DFT results

Q: What does r2SCAN+rVV10 give for CdTl3Bi intermetallic (space group I4mm, #107)?
A: The atomic volume is 28.6 Å³ per atom.

Q: What does DFT-r2SCAN give for Cu3Al5 intermetallic (space group F-43m, #216)?
A: The ΔE vs. competing phases is 44 meV/atom and the density of states at the Fermi level is 0.27 per eV per atom.

Task: estimate the DFT-r2SCAN result for LiTaMoO6 (space group R3).
Answer: calculated E_gap 2.97 eV

Task: estimate the DD-r2SCANH with spin-orbit coupling result for NaSbF4 (sodium tetrafluoroantimonate) (space group P2/c, #13).
Answer: DD-r2SCANH minimum direct gap minus fundamental gap 0.00 eV

Q: What does DFT-HSE06 give for PbI2 (lead iodide) (space group I41/amd, #141)?
A: The calculated E_gap is 2.39 eV.
As measured, PbI2 (P-3m1) has a band gap of 2.5 eV (earlier measurements by other methods).

Q: What does r2SCAN+rVV10 give for Sn2IF3 (space group Cmcm, #63)?
A: The crystallographic density D_x is 5.30 g/cm³, the ΔE vs. competing phases is -6 meV/atom and the atomisation energy per atom is 3.82 eV atom⁻¹.

Task: estimate the DFT-r2SCAN result for barium germanide (BaGe6) (space group Cmcm, #63).
Answer: atomic volume 23.1 Å³ per atom
Experimentally, BaGe6 (Cmcm) has a volume of 22.73 Å³/atom (293 K, diffraction).

Task: estimate the r2SCAN, of the electrons alone, at long wavelengths result for thallium silver telluride (TlAgTe) (space group P4/nmm, #129).
Answer: refractive index n 3.565 and Δn 0.522

Task: estimate the anisotropic Eliashberg theory in PBEsol result for Nb2ReRu intermetallic (space group Fm-3m, #225).
Answer: T_c obtained by solving the anisotropic Eliashberg equations 11.8 K

Q: What does r2SCAN, for the best-conducting or the mean polarisation give for ScBe4B (space group P6/mmm)?
A: The first plasmon energy E_p (best-conducting or mean polarisation) is 18.45 eV.

Q: What does DFT-r2SCAN give for niobium rhodium boride (NbRh2B2) (space group Cc, #9)?
A: The net transport spin polarization along the majority-spin direction is 0.0 %, the smallest principal plasma frequency is 1.52 eV, the intraband plasma frequency maximised over crystal directions is 2.64 eV, the bulk resistivity times mean free path, ρ_0λ is 27.9 10⁻¹⁶ Ω m², the minimum ρλ over the transport axes is 18.8 10⁻¹⁶ Ω m² and the (ρλ)_max (worst axis) is 44.6 10⁻¹⁶ Ω m².

Q: What does a learned potential, at 300 K with vibrations, on a structure that the potential relaxed and DFT didn't give for Be3B2N (space group P-6m2, #187)?
A: The vibrationally corrected equilibrium volume at 300 K (machine learning interatomic potential) is 7.23 Å³ per atom.